{"compound": "KSbS2", "space_group": "C2/c", "method": "HSE06 hybrid DFT", "calculated Eg^dir [eV]": 2.25, "calculated band-gap energy (incl. SOC) [eV]": 2.13, "calculated min. direct gap (incl. SOC) [eV]": 2.13, "experimental value": "band gap = 1.67 eV (polycrystal, 300 K, database entry flagged as not calculated)"}